MS2 predicts that L12 ThRh₃ has a lattice constant a of 4.070 Å. As measured, ThRh3 (Pm-3m) has a = 4.173 Å (diffraction).
r2SCAN gives phase II CsNO₃ a cohesive energy of 3.85 eV per atom.
r2SCAN+D3 predicts that 1T-VSe2 (P-3m1) has a volume of 20.3 Å³ per atom.
G₀W₀@r2SCAN predicts that antifluorite Li₂O (on the r2SCAN structure) has a computed band gap of 8.21 eV. As measured, Li2O (Fm-3m) has an optical gap of 6.6 eV (optical absorption).
r2SCAN gives 1T-CrTe2 (P-3m1) a cohesive energy of 3.04 eV per atom.
PBE+D3 predicts that B33 HfPt has a volume of 18.4 Å³ per atom. In experiments on HfPt (Pm-3m), the volume is 16.85 Å³/atom (diffraction).
r2SCAN0 predicts that hexagonal Bi₃(TeO₆)(BO₃) (P6₃, #173) has a volume of 13.9 Å³ per atom. In experiments on it, the volume is 13.97 Å³/atom (293 K, diffraction).
BLYP predicts that chalcopyrite ZnGeAs2 (I-42d) has a bulk modulus of 49 GPa.
r2SCAN+rVV10 predicts that hP12-WB2 (P63/mmc) has a lattice constant a of 3.005 Å and a lattice constant c of 13.956 Å. In the lab, it shows a = 2.986, c = 13.887 Å (polycrystal, Guinier X-ray powder diffraction).
revPBE+D3 gives YbTe (Fm-3m) an elastic constant C33 of 131 GPa, an elastic constant C44 of 19.4 GPa and an elastic constant C66 of 19.4 GPa.
MS2 predicts that Ca2MgSi2O7 (P-421m) has an isotropic shear modulus of 39.2 GPa, an isotropic Young's modulus of 103 GPa, an isotropic Poisson's ratio of 0.320, an elastic constant C11 of 156 GPa, an elastic constant C12 of 87.5 GPa and an elastic constant C13 of 53.8 GPa. Experimentally, it has a C11 of 175 GPa (295 K, piezoelectric resonance) and a C13 of 66 GPa (295 K, piezoelectric resonance).
RPBE gives FeB-type MnB (Pnma, #62) a volume of 8.5 Å³ per atom. In the lab, it shows a volume of 8.59 Å³/atom (300 K, diffraction).
r2SCAN0 predicts that spinel HgCr₂Se₄ has a spin moment of Cr of 3.06 μB. Measurements on HgCr2Se4 (Fd-3m) find an ordered moment of 3 μB (for Cr, 2 K, saturation magnetization per Cr ion).
HSEsol predicts that phenakite-type Li₂MoO₄ has a volume of 13.2 Å³ per atom. Measurements on Li2MoO4 (R-3) find a volume of 13.49 Å³/atom (150 K, diffraction).
PBEsol predicts that U3Si (I4/mcm) has a lattice constant a of 5.909 Å and a lattice constant c of 8.423 Å. Measurements on U3Si (I4/mcm) find a = 6.02, c = 8.68 Å (tetragonal face-centered).
rev-vdW-DF2 predicts that magnesite (MgCO₃) has a computed band gap of 5.02 eV.